Simulation summary

Compound  Space group  Case  Functional  Remark  Computed bandgap [eV]  lab value
Mg2HgZn5S8  P3m1  -  HISS  -  2.6  -
Sn$_3$Si$_5$  R3m, #160  2 GPa  BLYP  -  0.0  -
TaMoN  P4/nmm, #129  -  optB88-vdW  -  0.0  -
CdIn2S4  I-42m  on the lattice of CdIn2Se4  r²SCAN  -  1.6  unstrained CdIn2S4 (Fd-3m): band gap 2.35 eV (single crystal, room-temperature optical absorption)
La$_2$CoSn  R3m, #160  (11$\bar{2}$0)-plane biaxial strain: +1.6%  optB88-vdW  -  0.0  -
Mn$_3$FeAl$_4$  P4/mmm, #123  -  HSE03  doubtful: it relaxed to a cell whose proportions differ from the given one's by over 8%  0.0  -
Pb4SSe2Te  P2/m  -0.8% biaxial strain in the (001) plane  HSE  -  0.5  -
Sc2TiAlO  P4/mmm  -  r2SCAN+D3(BJ)  -  0.0  -
RbLi2BiBr3Cl3  P1, #1  (100) plane strained biaxially by +1%, remaining dimensions unchanged  GGA-PBEsol  -  3.5  -
α-Pt$_2$Si  -  sheared by +3.6% between the [110] and [001] axes  HSE  -  0.0  -
Ag$_2$CuSi  P4/mmm, #123  -  rSCAN  -  0.0  -
AlGa4As5  R3m  -  HSE  -  1.5  Al0.2Ga0.8As (alloy, F-43m): band gap 1.76 eV (film, low temperature, -400 mV bias, photocurrent onset)
BaPbSO$_6$  P312, #149  keeping the RaPbSO$_6$ lattice  DFT-LDA  -  1.5  -
GaAl$_3$PSb$_3$  R3m, #160  -  HSE12s  doubtful  0.2  -
ScNiBi  F$\bar{4}$3m, #216  keeping the YNiBi lattice  HSE  -  0.2  -
rock salt CdSe  -  2 GPa  HSE  doubtful  0.4  CdSe (hexagonal, P63mc) at ambient pressure: band gap 1.8 eV
Na$_2$PdH$_6$  Fm$\bar{3}$m, #225  uniaxial strain ∥ [001]: +3%, transverse dimensions constant  HSE  -  3.8  -
BaHfSiO5  C2/c  -  BLYP  -  4.5  -
CaLaAuCu  F-43m  -  HSE  -  0.0  -
MgTiPtIr  F$\bar{4}$3m, #216  -  r2SCAN+SOC  -  0.0  -
layered LiNbO$_2$  -  (10$\bar{1}$0)-plane biaxial strain: -2%  HISS  -  2.5  -
chalcopyrite CuInSe2  I-42d  at 1 GPa  r2SCANh  -  0.7  CuInSe2 (chalcopyrite, I-42d) at ambient pressure: band gap 1.02 eV (300 K)
Ta$_2$NbCN$_2$  Pm, #6  -  HISS+SOC  -  0.0  -
MgO  Fm-3m  +2.25% uniaxial strain along [111]  DD-RSH-CAM  -  8.2  unstrained MgO (Fm-3m): band gap 7.8 eV (direct)